When W2ScCuO8 (C2/c, #15) is calculated with DFT (PBE), the theoretical bandgap is 0.83 eV.
When the (010) surface of Sn2Si3CGe4 (Imm2) (6.0 Å film) is calculated with DFT (PBEsol), the theoretical bandgap is 0.00 eV.
When Na2TaNbO6 (R3) is calculated with DFT (PBEsol), the theoretical bandgap is 2.60 eV.
When an InNi2Nb(110) slab (P4/mmm, #123) (d_slab = 4.4 Å) is calculated with DFT (PBEsol), the theoretical bandgap is 0.00 eV.
We ran vdW-DF-C09 on a (0001) film of Mn3Sn (about 8 Å thick) and found that its theoretical bandgap is 0.00 eV.
When Mg2ZnO3 (P-3m1) is calculated with HSE06 hybrid DFT, the theoretical bandgap is 4.95 eV.
We ran HSE06+D3(BJ) on a sheet of As2Se3 (R-3m) (2 layers) and found that its theoretical bandgap is 0.85 eV. Experimentally, bulk As2Se3 (amorphous) has an optical gap of 1.8 eV (approximate).
When monoclinic AlNbO4 (C2/m) is calculated with PBE0@PBE, the theoretical bandgap is 6.24 eV.
We ran revPBE on a Si2CGe(11-20) slab (R3m, #160) (d_slab = 5.0 Å) and found that its theoretical bandgap is 0.00 eV.
We ran DFT (PBEsol) on a rutile titanium dioxide(100) slab (P42/mnm, #136) (d_slab = 6.9 Å) and found that its theoretical bandgap is 2.12 eV. Measurements on bulk TiO2 (rutile, P42/mnm) find a band gap of 3.06 eV (298 K, stated as direct).
We ran DFT-LDA on a NiPtGeSi(110) slab (P4mm, #99) (d_slab = 7.1 Å) and found that its theoretical bandgap is 0.00 eV.
When ordered KI0.5Br0.25Cl0.25 (I4/mmm, #139) is calculated with PBE0, the theoretical bandgap is 5.43 eV.
When VTiBa2S6 (P-3m1, #164) is calculated with r2SCAN meta-GGA, the theoretical bandgap is 0.00 eV.
We ran HSE06@PBE on cubic sodium niobate and found that its theoretical bandgap is 3.58 eV. In experiments on NaNbO3 (Pm-3m), the band gap is 3.29 eV (cubic perovskite).
We ran LDA (VWN) on an atomically thin sheet of WSeTe (P-3m1, #164) (2 monolayers) and found that its theoretical bandgap is 0.83 eV.
We ran vdW-DF-cx on an atomically thin sheet of ordered HfSe1.5S0.5 and found that its theoretical bandgap is 0.67 eV.
When an atomically thin sheet of β-zirconium nitride chloride (2 monolayers) is calculated with HSEsol, the theoretical bandgap is 2.81 eV. In experiments on bulk ZrNCl (R-3m), the band gap is 2.5 eV.
When a theta-alumina(100) slab (C2/m, #12) (d_slab = 11.6 Å) is calculated with HSEsol, the theoretical bandgap is 5.99 eV. When bulk Al2O3 (θ, C2/m) is measured, the band gap is 7.4 eV.
We ran DFT (PBEsol) on the (010) surface of Al2B3P5 (Cm) (3.4 Å film) and found that its theoretical bandgap is 1.47 eV.
We ran PBEsol+D3(BJ) on HgMg5Cd6S6Te6 (P31m, #157) and found that its theoretical bandgap is 0.38 eV.
We ran PBE0 on SnO2 (P42/nmc) and found that its theoretical bandgap is 3.35 eV. As measured, SnO2 (P42/mnm) has a band gap of 3.7 eV (n-type).
When the (100) surface of BaZrO3 (barium zirconate) (I4/mcm, #140) (d_slab = 11.9 Å) is calculated with r2SCAN meta-GGA, the theoretical bandgap is 4.04 eV. When bulk BaZrO3 (cubic perovskite, Pm-3m) is measured, the band gap is 5.3 eV.
We ran HSE06@PBE on Pt2HfSSe5 (Cm, #8) and found that its theoretical bandgap is 0.54 eV.
We ran DFT (PBE) on an ordered Sc0.6In0.4N(110) slab (I4/mmm, #139) (d_slab = 4.6 Å) and found that its theoretical bandgap is 0.51 eV.